GGA-PBEsol run on silica (I41/amd, #141), +1% uniaxial strain parallel to [100] finished: volume per atom = 20.2 Å3/atom; vs lab value: unstrained SiO2 (P3121): volume = 12.58 Å³/atom (diffraction)
r2SCAN+D3(BJ) run on tantalum disulfide (R-3m, #166), -1% uniaxial strain parallel to [0001] finished: volume per atom = 19.3 Å3/atom; vs lab value: unstrained TaS2 (Fmm2): volume = 35.06 Å³/atom (diffraction)
SevenNet-l3i5 (machine-learned potential) run on AsCu2PZr8 (P4/m, #83) finished: volume per atom = 19.3 Å3/atom
PET-OMAD-S+D3(BJ) (machine-learned potential) run on InSbSSe2 (P3m1), +0.5% uniaxial strain along [11-20] finished: volume per atom = 23.5 Å3/atom
GGA-PBEsol run on AgCu4Pt2Ru (R-3m, #166), +1.5% biaxial strain parallel to (11-20) finished: volume per atom = 13.4 Å3/atom
GGA-PBEsol run on WC-type molybdenum phosphide, -1% biaxial strain parallel to (11-20) finished: volume per atom = 14.0 Å3/atom; vs lab value: unstrained MoP (P-6m2): volume = 14.35 Å³/atom (diffraction)
PBEsol+D3(BJ) run on GeInP (P3m1, #156), -0.75% biaxial strain parallel to (0001) finished: volume per atom = 23.6 Å3/atom
DFT-LDA run on CdZn7 (Fm-3m, #225) finished: volume per atom = 14.0 Å3/atom
rev-vdW-DF2 run on HfSn2Te6 (C2/m, #12) finished: volume per atom = 31.2 Å3/atom
PET-OMat-S (machine-learned potential) run on BrCl5K2Te (I4mm, #107) finished: volume per atom = 33.0 Å3/atom
DFT-LDA run on B2 CoFe (Pm-3m), +3% biaxial strain in the (110) plane finished: volume per atom = 11.0 Å3/atom; vs lab value: unstrained CoFe (Pm-3m): volume = 11.66 Å³/atom (diffraction)
r2SCAN+D3(BJ) run on selenium dioxide (Pmc21, #26), -1% biaxial strain parallel to (010) finished: volume per atom = 13.8 Å3/atom; vs lab value: unstrained SeO2 (P42/mbc): volume = 14.75 Å³/atom (286 K, diffraction)
BEEF-vdW run on MoWCoNi2Si4 (C2) finished: volume per atom = 14.3 Å3/atom
SCAN+rVV10 run on arsenic monosulfide (Fm-3m, #225) finished: volume per atom = 18.6 Å3/atom; vs lab value: AsS (P21/c): volume = 24.96 Å³/atom (293 K, diffraction)
MACE-MPA-0 (machine-learned potential) run on Au7Cr3 (C2/m, #12) (remark: not the ground state) finished: volume per atom = 17.5 Å3/atom
HSE06+D3 run on HfSe12Zr3 (Cm, #8), -1.5% uniaxial strain parallel to [010] finished: volume per atom = 23.9 Å3/atom
rVV10 run on C6N6O3 (P21), at 2 GPa finished: volume per atom = 11.4 Å3/atom
r2SCAN meta-GGA run on ZnY2GeN4 (I-42m) finished: volume per atom = 14.8 Å3/atom
GGA-PBEsol run on scheelite calcium tungstate, +2% biaxial strain parallel to (100) finished: volume per atom = 13.1 Å3/atom; vs lab value: unstrained CaWO4 (I41/a): volume = 13.04 Å³/atom (298 K, diffraction)
GGA-PBEsol run on Hg3S4Sn (Pm-3m, #221) finished: volume per atom = 21.0 Å3/atom
PET-OMAD-S (machine-learned potential) run on Ag2GeSSe2 (Cmc21, #36), -1.2% biaxial strain parallel to (001) finished: volume per atom = 23.2 Å3/atom
rMS-RPBEl run on GaIr2LaSi (I4mm, #107) finished: volume per atom = 18.1 Å3/atom
mBEEF run on Be3MgSe4 (P-43m, #215) finished: volume per atom = 19.2 Å3/atom
r2SCAN meta-GGA run on Hg2MgTe4Zn (I-42m, #121), +1% biaxial strain parallel to (001) finished: volume per atom = 33.4 Å3/atom
GGA-PBEsol run on GeOSr3 (Pnma, #62), at p = 2 GPa finished: volume per atom = 24.3 Å3/atom; vs lab value: GeOSr3 (Pnma) at ambient pressure: volume = 25.73 Å³/atom (diffraction)
r2SCAN meta-GGA run on IrO3Ti (R-3m, #166) (remark: doubtful: it relaxed to a cell whose proportions differ from the given one's by over 8%) finished: volume per atom = 11.6 Å3/atom
MACE-MPA-0 (machine-learned potential) run on C3Cr2Ta2Ti2 (C2/m, #12) finished: volume per atom = 12.2 Å3/atom
r2SCAN+rVV10 run on Co2N (Pbcn) finished: volume per atom = 8.8 Å3/atom; vs lab value: Co2N (Pnnm): volume = 9.52 Å³/atom (diffraction)
GFN1-xTB (tight binding) run on CSi5 (R32, #155), +0.5% biaxial strain parallel to (0001) finished: volume per atom = 17.7 Å3/atom
HSE06+D3 run on zirconium trisulfide (P21/m, #11), -1.5% uniaxial strain parallel to [001] finished: volume per atom = 20.8 Å3/atom
r2SCAN+rVV10 run on C3Cr2NTi2 (R-3m, #166) finished: volume per atom = 9.0 Å3/atom
r2SCAN meta-GGA run on Li2SeTa2Te3 (P3m1, #156), at p = 4 GPa finished: volume per atom = 20.3 Å3/atom